Within SCAN+rVV10, Hf3MoC2Si2 (space group P3m1, no. 156) is found to have a formation energy of -0.7 eV per atom.

Within PBEsol, ZrCuGeSi (space group P4/nmm) is found to have a bulk modulus of 135 GPa.

In the lab, ZnAl2Se4 (I-4) shows a band gap of 3.52 eV (at 13 K, by optical spectroscopy, on a single crystal). Within HSE06, zinc aluminum selenide (ZnAl2Se4) (space group P-42m, no. 111) is found to have a calculated band gap of 3.1 eV.

Within PBEsol0+SOC, SrAsH (space group P21/m, no. 11) is found to have a volume of 22 Å³ per atom.

In experiments on unstrained BeO (P63mc), the volume is 6.90 Å³/atom (diffraction). zinc blende beryllium oxide (-1.5% biaxial strain in the (001) plane) was studied in WC, where its volume equals 7 Å³ per atom.

Within HSE06, Cd2Pb2ZnSe5 (space group R3m, no. 160) (on the lattice of Cd2Hg2ZnSe5) is found to have a calculated smallest direct gap of 1.765 eV.

In experiments on BAs (F-43m), the volume is 13.63 Å³/atom (diffraction). wurtzite BAs (space group P63mc) was studied in PET-MAD-S 1.6 (machine-learned potential), where its volume equals 14 Å³ per atom.

Within GW (G₀W₀@PBEsol), Sr4BaS5 (space group I4/mmm) is found to have a calculated smallest direct gap of 3.752 eV.

Within PET-MAD-S 1.6 (machine-learned potential), AgZn4 (space group C2/m, no. 12) is found to have a lowest optical phonon at the zone centre (negative if imaginary) of 78.79 cm⁻¹.

Within LDA, GaIn4P2As3 (space group Imm2) (+2% biaxial strain in the (001) plane) is found to have a volume of 26 Å³ per atom.

Within PBEsol, ordered ZnS0.25Se0.5Te0.25 (space group R3m, no. 160) (remark: without LO-TO splitting) is found to have a highest zone-center phonon of 314 cm⁻¹.

Experiment gives NbC (Fm-3m) a volume of 11.16 Å³/atom (diffraction). niobium monocarbide (NbC) (space group Amm2, no. 38) was studied in r2SCAN+SOC, where its volume equals 12 Å³ per atom.

GeSi6C (space group P-42m, no. 111) was studied in MS2 (remark: doubtful: it includes the strain energy of another functional's geometry), where its formation energy equals 0.2 eV per atom.

Within PBEsol, RbSc2Cl7 (space group Cmmm) (+3% biaxial strain in the (001) plane, other dimensions held) is found to have a lowest optical phonon at the zone centre (negative if imaginary) of 36.47 cm⁻¹, a mean electronic relative permittivity of 3.693 and a long-wavelength refractive index (mean over directions) of 1.922.

dimolybdenum carbide (Mo2C) (space group P-3m1, no. 164) was studied in HSE06, where its density of states within about 0.2 eV of the Fermi level equals 0.374 states/eV per atom and its mean Fermi velocity equals 7.840 10⁵ m/s.

Within PBEsol, Ti2MoSi (space group Ama2, no. 40) is found to have a density of states within about 0.2 eV of the Fermi level of 1.212 states/eV per atom, a shear modulus (Hill average) of 76.62 GPa, a Young's modulus (Hill average) of 201.0 GPa, a Poisson's ratio (Hill average) of 0.311, a longitudinal speed of sound in a polycrystal of 6.704 km/s and a transverse speed of sound in a polycrystal of 3.508 km/s.

As measured, HgTe (F-43m) has a volume of 33.70 Å³/atom (diffraction). Within Stillinger-Weber (force field), mercury telluride (HgTe) (space group Pmmn, no. 59) is found to have a volume of 39 Å³ per atom.

Within PBEsol, Fe3MnCo2 (space group Cmmm, no. 65) (remark: doubtful; without LO-TO splitting) is found to have a highest zone-center phonon of 279 cm⁻¹.

Within r2SCAN, MgPt5 (space group Cmmm) (+0.75% uniaxial strain along [100]) is found to have a lattice constant a of 3.969 Å, a lattice constant b of 11.87 Å, a lattice constant c of 3.880 Å, a density of 18.16 g/cm³, a mean distance to the nearest neighbour of 2.746 Å and a shortest distance from Pt to its first shell of neighbours of 2.726 Å.

strontium hexafluorotitanate (SrTiF6) (space group Fm-3m, no. 225) was studied in PBEsol, where its volume equals 20 Å³ per atom.

Within HSE06, Au3AsSe4 (space group I-42m, no. 121) is found to have a volume of 26 Å³ per atom.

Sr2Ca2As2S (space group I4/mmm, no. 139) was studied in PBEsol, where its elastic constant C13 equals 14.65 GPa, its elastic constant C33 equals 106.7 GPa, its elastic constant C44 equals 8.03 GPa and its Poisson's ratio (Hill average) equals 0.299.

Within PBEsol, TaNi5 (space group C2/m) (remark: without LO-TO splitting) is found to have a highest zone-center phonon of 268 cm⁻¹.

CoNiO3 (space group R-3, no. 148) was studied in PBEsol, where its density of states within about 0.2 eV of the Fermi level equals 0.428 states/eV per atom, its spin polarisation near the Fermi level equals 82.21 % and its largest spin moment on one atom equals 0.786 μB.

NaAlPH (space group P63mc, no. 186) (at 5 GPa) was studied in PBEsol, where its calculated band gap equals 1.9 eV.

PbZnSSe (space group P3m1, no. 156) was studied in PET-OMAD-S (machine-learned potential) (remark: without LO-TO splitting), where its highest zone-center phonon equals 314 cm⁻¹.

Cu2CdVS2Se2 (space group Fmm2, no. 42) (on the lattice of Cu2CdSnS2Se2) was studied in SevenNet-0 (machine-learned potential) (remark: without LO-TO splitting), where its highest zone-center phonon equals 320 cm⁻¹.

TiPtSSe3 (space group Pm, no. 6) (-0.75% biaxial strain in the (100) plane) was studied in rVV10, where its calculated band gap equals 0.0 eV.

Within SevenNet-0 (machine-learned potential), perovskite strontium ferrate(IV) (-1.5% biaxial strain in the (110) plane) is found to have a lowest optical phonon at the zone centre (negative if imaginary) of 113.7 cm⁻¹.

HfTiP (space group P-62m, no. 189) was studied in r2SCAN, where its density of states within about 0.2 eV of the Fermi level equals 0.868 states/eV per atom.

Within r2SCAN+D3(BJ), cadmium metatantalate (CdTa2O6) (space group Imm2, no. 44) (on the lattice of ZnTa2O6) is found to have a mean electronic relative permittivity of 5.117 and a long-wavelength refractive index (mean over directions) of 2.262.

Within r2SCAN, Ir5Pt3 (space group P4/mmm, no. 123) (on the lattice of Ir5Rh3) (remark: without LO-TO splitting) is found to have a highest zone-center phonon of 218 cm⁻¹.